DFT results

La2GeTe (R-3m) by derived from Boltzmann transport at a constant relaxation time (r²SCAN's bands fitted to HSE06's, with spin-orbit coupling), and from Boltzmann transport with scattering in proportion to the density of states (r²SCAN's bands fitted to HSE06's, with spin-orbit coupling) → undoped Seebeck coefficient at room temperature on which both scattering models agree -19 μV K⁻¹
Al4As2S3 (P1) by r²SCAN+rVV10 → modulus of rigidity (G) 30 GPa, Young's modulus of elasticity 75 GPa
ordered MgSn0.5Ge0.5Sb2 (I-4) by HSE06 → V/N 33 Å3/atom
Nb3VO5 (P-1) by HSE06, on the structure from r²SCAN+U → high-frequency dielectric constant (HSE06) 8.06
ZnIn2S4 (P2/m) by HSE06 → V/N 24 Å3/atom; vs observed: ZnIn2S4 (R3m): volume = 22.65 Å³/atom (diffraction)
Ti2Te2S (R-3m), (0001) face by r²SCAN+rVV10 → E_surf 0.2 J m⁻²
SrSi2 (P63/mmc), spin-orbit: if heavy by linear response in r²SCAN → electron-phonon coupling constant λ 0.42
ordered Mg0.25Hg0.75As4 (P-1), temperature: 600, carriers: electrons, doping: 19 by r²SCAN → ratio of the maximum n-type power factor along the best axis to the worst-axis power factor at the same carrier concentration (AMSET, 600 K) 2.4, zT_max (n-type, 600 K, assumed κ_lat) 1.14, deformation potential Ξ of the conduction band 1.4 eV, high-frequency dielectric constant used as input to AMSET 15.2, εs (AMSET input) 21.3, effective energy of the polar optical phonons 8 meV
Cr3IrN (Pm-3m) by OFR2 → maximum local moment m_max 1.61 μ_B, volume magnetization μ0M 0.18 T, unsigned degree of spin polarisation at EF 11 %
Na3PO4 (P-43n) by HSE06 → calculated Eg 5.7 eV
Ti4O7 (P1), gap: own, wavelength: 589, thickness: 30 by r²SCAN+U with independent particles and r²SCAN+U's gap, at long wavelengths → zero-frequency IPA refractive index n(0) 3.03, static birefringence Δn (IPA) 0.520
LiRu2Si (Fm-3m), spin-orbit: if heavy by r²SCAN → ω_log (r2SCAN, with any SOC correction) 15.5 meV, clean-limit λL (r2SCAN, SOC-corrected where applicable) 30 nm, ξ_clean (r²SCAN, incl. spin-orbit coupling correction, if any) 80 nm, relative spread of the superconducting gap over the Fermi surface (r2SCAN, with any SOC correction) 46 %, product λ⟨ω²⟩ of EPC constant and mean square phonon frequency in r2SCAN, with any SOC correction 299 meV²